Simulation summary

Task: estimate the GGA-PBEsol result for Ti3C2Al MAX phase.
Answer: mean atomic volume 12.4 Å³ per atom

Q: What does HISS give for Ga2In3N4As (R3m)?
A: The mean atomic volume is 15.6 Å³ per atom.

Task: estimate the GGA-PBEsol result for B20 NiSi (P213).
Answer: mean atomic volume 11.1 Å³ per atom
In the lab, NiSi (Pnma) shows a volume of 12.15 Å³/atom (diffraction).

Q: What does r²SCAN give for ordered GaAs0.8Sb0.2 (I-4m2)?
A: The mean atomic volume is 23.9 Å³ per atom.

Q: What does r²SCAN give for Au2Na3Br (P4/mmm)?
A: The mean atomic volume is 22.4 Å³ per atom.

Q: What does HSE give for Heusler AlPd2Zr (Fm-3m) (+2% biaxial strain parallel to (001))?
A: The mean atomic volume is 16.7 Å³ per atom.

Task: estimate the PBEsol+U result for manganese(II) telluride (MnTe) (Cmc21).
Answer: mean atomic volume 32.1 Å³ per atom
As measured, MnTe (P63/mmc) has a volume of 25.08 Å³/atom (diffraction).

Task: estimate the DFT-LDA result for ordered Ga2Se0.5Te2.5 (R-3m).
Answer: mean atomic volume 24.7 Å³ per atom

Q: What does GGA-PBEsol give for TiAg4Te3S (Cm)?
A: The mean atomic volume is 26.1 Å³ per atom.

Task: estimate the SOGGA result for Cu2BeGeSeS3 (Cm).
Answer: mean atomic volume 17.4 Å³ per atom

Q: What does rMS-RPBEl give for distrontium cuprate (Sr2CuO3) (Immm) (-1% biaxial strain parallel to (010))?
A: The mean atomic volume is 14.9 Å³ per atom.
In the lab, unstrained Sr2CuO3 (Immm) shows a volume of 14.54 Å³/atom (diffraction).

Q: What does rVV10 give for NbOCl2Br (C2/m)?
A: The mean atomic volume is 23.9 Å³ per atom.